## Rb2CrCl4 [I4/mmm]
vdW-DF-cx results
cell volume per atom: 28.2 A^3/atom
measured: volume 29.78 Å³/atom (diffraction)

## La3PbC [R-3m], Bi substituting for Pb, 1 in 7
HSE06 hybrid DFT results
near-Fermi-level density of states (DOS, window half-width ≈ 0.4 eV): 0.452 states/eV per atom

## (100) PbCdSnTe3 surface [Imm2], 8.8 Å thick film
vdW-DF2 results
calculated Eg: 0.18 eV

## Cu4PtAg4 [I4/mmm]
r2SCAN meta-GGA results
crystallographic density Dx: 11.14 g/cm^3
average distance from each atom to its closest neighbor: 2.682 Å
lattice parameter a: 8.390 Å
c lattice constant: 3.731 Å
average distance d_avg from Pt to the 12 nearest atoms: 2.697 Å
average distance d_avg from Cu to the 12 nearest atoms: 2.733 Å

## Mg4Cd4S4Te3Se [I4/mmm]
r2SCAN meta-GGA results
enthalpy of formation: -0.88 eV per atom

## LaCuIrGe2 [I-4m2], palladium on the iridium site (PdIr), 1 of 5 replaced
DFT (PBEsol) results
near-Fermi-level density of states (DOS, window half-width ≈ 0.4 eV): 0.606 states/eV per atom

## Ta2TiSiC4 [P3m1]
DFT (PBEsol) results
frequency of the lowest Γ-point optical mode (negative values denote imaginary frequencies): 59.54 cm⁻¹

## stannite Cu2ZnGeS4 [I-42m]
r2SCAN meta-GGA results
lattice parameter a: 5.283 Å
c lattice constant: 10.62 Å
measured: a = 5.342, c = 10.513 Å (stannite, 300 K)

## CaF2 [Pnma], neutral N interstitial, 48-atom cell
DFT (PBEsol) results
total spin moment ms of the cell: 1 μ_B
maximum local spin moment: 0.490 μ_B

## InGa3 [P4mm], Cd substituting for In, 1 in 8
vdW-DF-cx results
remark: doubtful: it includes the strain energy of another functional's geometry
substitutional energy: 0.05 eV

## U2PtC2 [I4/mmm], lanthanum on the uranium site (LaU), 1 of 10 replaced
BEEF-vdW results
near-Fermi-level density of states (DOS, window half-width ≈ 0.4 eV): 1.560 states/eV per atom
electron spin polarization in an energy window around EF: 66.91 %
total spin moment ms of the cell: 12.68 μ_B
maximum local spin moment: 1.493 μ_B

## Y2FeZnC [P4/mmm], neutral yttrium antisite on the zinc site (YZn), supercell size: 30 atoms, reference: pure elements
r2SCAN+rVV10 results
remark: doubtful: the cells may be in different spin or electronic states, so their differences needn't come from the stated change
energy of formation: 1.95 eV

## H2P2ZrO6, F substituting for O in a sheet, 1 in 18
DFT-LDA results
remark: doubtful: it includes the strain energy of another functional's geometry
substitutional energy: 2.92 eV

## (110) Nb5Pd4As4 surface [I4/m], 14.8 Å thick film
r2SCAN meta-GGA results
surface energy σ: 1.43 J m⁻²

## wurtz-kesterite Li2CoSnS4
r2SCAN+rVV10 results
maximum local spin moment: 2.462 μ_B

## (10-10) Fe3Al2Si surface [P6_3/mmc], 4.1 Å thick film
r2SCAN+rVV10 results
net magnetization: 1.25 μ_B/atom

## (100) AcHO2 surface [P2_1], 8.5 Å thick film
HSE06 hybrid DFT results
calculated Eg: 4.24 eV

## (110) ScRu2Bi surface [Fm-3m], 6.8 Å thick film
DFT (PBEsol) results
workfunction: 4.08 eV

## Y2Sc2Ag7Hg [P1]
r2SCAN meta-GGA results
near-Fermi-level density of states (DOS, window half-width ≈ 0.4 eV): 0.333 states/eV per atom

## Sr2TiMoO6 [P4/mmm]
DFT (PBEsol) results
cell volume per atom: 12.1 A^3/atom

## Ag4CuIn [Amm2], (010) surface, 4.4 Å film
r2SCAN meta-GGA results
average distance from each atom to its closest neighbor: 2.708 Å
film thickness measured between the outermost atomic centers: 3.443 Å
minimum atomic pair distance r_min: 2.328 Å

## BaO8Cl2 [Fddd], neutral barium vacancy (VBa), 44-atom host supercell
r2SCAN meta-GGA results
total spin moment ms of the cell: 2 μ_B
maximum local spin moment: 0.118 μ_B

## Ca2Ni3CuGa4 [P-4m2]
r2SCAN+rVV10 results
near-Fermi-level density of states (DOS, window half-width ≈ 0.4 eV): 0.535 states/eV per atom

## HfVO4 [P2/c], neutral Hf-on-V antisite, 24-atom cell, from the pure elements
r2SCAN meta-GGA results
energy of formation: -2.65 eV